Computed values

Crystal & Space group & Functional & Mean atomic volume [Å³/atom] & experimental value \\
\hline
Al$_2$SiO$_5$ & Cmcm & DFT (r2SCAN) & 9.2 & Al2SiO5 (P-1): volume 9.14 Å³/atom (diffraction) \\
CoSn & Pm$\bar{3}$m & SevenNet-0 (machine-learned potential) & 15.5 & - \\
Zr$_6$N$_5$O & C2/m & HISS & 11.8 & - \\
Pd2Al & Pnma & DFT (r2SCAN) & 14.3 & - \\